Calculated properties

With r2SCAN+rVV10, we obtain for RbIrHCl6 (space group Pm) a hole effective mass at 5° from [10−1] of 2.0 m₀, a hole effective mass at 4° from [101] of 2.9 m₀ and a mh* (∥ b) of 7.5 m₀.

With r2SCAN+rVV10 shifted to the HSE06 gap, we obtain for Hg(BF4)Cl (space group C2/m) a direct optical absorption onset E_onset at 1 μm⁻¹ of 4.38 eV, a computed onset–gap separation (E_onset − E_gap) of 0.42 eV, a direct optical absorption onset E_onset at 10 μm⁻¹ of 4.93 eV, a coefficient of direct absorption for 589 nm light of 0.00 per μm and a theoretical maximum power conversion efficiency of a 0.5 μm thick solar cell from direct absorption of 0.0 %.

In experiments on GdFe2 (Fd-3m), the saturation moment per atom is 1.309 μB (polycrystal, 5 K, SQUID magnetometry). With r2SCAN, we obtain for C15 GdFe2 (space group Fd-3m) a magnetization M of 1.12 Bohr magnetons per atom.

Calculations on SrPtF6 (strontium platinum fluoride) (space group R-3) with r2SCAN yield a Pugh ratio (K/G) of 2.24, a speed of longitudinal sound waves of 2.28 km s⁻¹, a transverse speed of sound of 1.21 km s⁻¹, an average sound speed v_avg of 1.35 km s⁻¹, a characteristic Debye temperature Θ of 160 K and a minimum lattice thermal conductivity κ_min of 0.42 W/(m·K).

With r2SCAN + spin-orbit coupling, we obtain for BiScIn2O6 (space group R3) a spin-orbit-induced spin splitting in the valence band of 4 meV, an energy separation of the spin-split conduction bands of 130 meV and a coefficient α of the linear-in-k spin splitting in the conduction band of 0.63 eV Å.

Calculations on Mg3Ag4 intermetallic (space group I4/mmm) with r2SCAN yield an orbital-resolved DOS at EF for Ag 4d (eV⁻¹ per Ag atom) of 0.028.

Calculations on Tm(SeO3)Cl (space group Pnma) with r2SCAN yield an elastic stiffness C11 of 41.5 GPa, an elastic stiffness C12 of 13.8 GPa, an elastic stiffness C13 of 41.3 GPa, an elastic stiffness C22 of 180 GPa, an elastic stiffness C23 of 29.1 GPa and an elastic stiffness C33 of 127 GPa.

With r2SCAN, we obtain for CaSc3 intermetallic (space group P-6m2) an inverse volume compressibility of 40.9 GPa.

With r2SCAN, we obtain for Mg2NiRh (space group Fm-3m) an imaginary dielectric function ε2 (interband only) at 3 eV of 6.5 and an imaginary dielectric function ε2 (interband only) at 5 eV of 4.6.

In the lab, NaGeNbO5 (P21/c) shows a volume of 12.87 Å³/atom (diffraction). Calculations on NaGeNbO5 (space group P2_1/c) with r2SCAN yield a mean atomic volume of 12.9 Å3/atom.

Calculations on PrPdSi (space group P21/c) with r2SCAN (remark: metallic, and in good metals electrons carry most of the heat) yield a Pugh ratio (K/G) of 2.35, a speed of longitudinal sound waves of 4.70 km s⁻¹, a transverse speed of sound of 2.45 km s⁻¹, an average sound speed v_avg of 2.74 km s⁻¹, a characteristic Debye temperature Θ of 295 K and a minimum lattice thermal conductivity κ_min of 0.70 W/(m·K).

With r2SCAN, we obtain for Sr2Pd2Ag (space group Immm) a first-neighbor distance r(Pd–Pd) of 2.78 Å, a minimum palladium–silver bond distance d_min of 2.79 Å and a minimum strontium–palladium bond distance d_min of 3.10 Å.

Calculations on Tl2Cu2TiTe4 (space group C222) with r2SCAN+rVV10 yield a n(Tl 6s) per atom summed over filled states of 1.9, a DOS-weighted average of E − E_VBM over occupied Tl 6s states of -5.26 eV, a n(Tl 6p) per atom summed over filled states of 1.0, a n(Cu 3d) per atom summed over filled states of 9.8, a DOS-weighted average of E − E_VBM over occupied Cu 3d states of -2.44 eV and a n(Ti 3d) per atom summed over filled states of 2.9.

With r2SCAN, we obtain for VRhIr (space group Cmcm) a mean atomic volume of 13.6 Å3/atom.

With r2SCAN shifted to the HSE06 gap, we obtain for LuAlO3 (lutetium aluminum oxide) (space group I4/mcm) a direct optical absorption onset E_onset at 1 μm⁻¹ of 6.46 eV, a computed onset–gap separation (E_onset − E_gap) of 0.78 eV, a direct optical absorption onset E_onset at 10 μm⁻¹ of 7.07 eV, a coefficient of direct absorption for 589 nm light of 0.00 per μm and a theoretical maximum power conversion efficiency of a 0.5 μm thick solar cell from direct absorption of 0.0 %.

Calculations on Sr6N3HCl2 (space group P-3m1) with r2SCAN yield a n(N 2p) per atom summed over filled states of 4.9, a DOS-weighted average of E − E_VBM over occupied N 2p states of -0.32 eV, a n(H 1s) per atom summed over filled states of 1.6, a DOS-weighted average of E − E_VBM over occupied H 1s states of -3.02 eV, a n(Cl 3p) per atom summed over filled states of 5.8 and a DOS-weighted average of E − E_VBM over occupied Cl 3p states of -4.87 eV.

With r2SCAN, we obtain for Zr2Ti5NbCo2 intermetallic (space group P4/mbm) a n(Co 3d) per atom summed over filled states of 7.9 and an occupied Co 3d band centre relative to EF of -2.23 eV.

With r2SCAN, we obtain for Ti2FeAs (titanium iron arsenide) (space group P2_1/m) a n(As 4p) per atom summed over filled states of 4.0 and an occupied As 4p band centre relative to EF of -4.34 eV.

With r2SCAN, we obtain for Ta4AlC2P (space group P-6m2) a CIELAB lightness L* of 74, an a* coordinate in CIELAB color space of 1, a b* coordinate in CIELAB colour space of -1 and a chroma in the CIE L*a*b* colour space of 2.

Calculations on Y2ScRh3 intermetallic (space group Cmmm) with r2SCAN yield a Vzz(Y) of 1.12 ×10²¹ V/m², a η of the EFG at Y of 0.59, a Vzz(Sc) of 0.80 ×10²¹ V/m², a η of the EFG at Sc of 0.64, a magnitude of e²qQ/h at the Sc site of 4.26 MHz and a highest ν_NQR(Sc) of 0.874 MHz.

Calculations on Li3Mg2NbO6 (space group Fddd) with r2SCAN yield an average electron effective mass of 1.80 m₀.

Calculations on LiGaGe (lithium gallium germanide) (space group P6_3mc) with r2SCAN yield an average atomic basin volume of lithium from Bader analysis of 3.7 Å^3, an average atomic basin volume of gallium from Bader analysis of 20.3 Å^3 and an average atomic basin volume of germanium from Bader analysis of 27.2 Å^3.

With r2SCAN, we obtain for CaIr2GaGe (calcium iridium gallium germanide) (space group P4/nmm) a G of 48.0 GPa, an elastic modulus (E) of 130 GPa, a Poisson's ratio of 0.35, a density of 10.5 g/cc, an inverse volume compressibility of 145 GPa and an elastic anisotropy (universal index) of 0.21.

Calculations on Bi2SeCl2 (space group C2/m) with r2SCAN+rVV10 shifted to the HSE06 gap yield a static refractive index n(0) of 2.91, a clamped-ion dielectric permittivity ε(∞) of 8.45, an index of refraction n for 589 nm light of 3.45, an optical birefringence (λ → ∞) of 0.178, an optical anisotropy Δn (589 nm) of 0.572 and a direct optical absorption onset E_onset at 1 μm⁻¹ of 1.65 eV.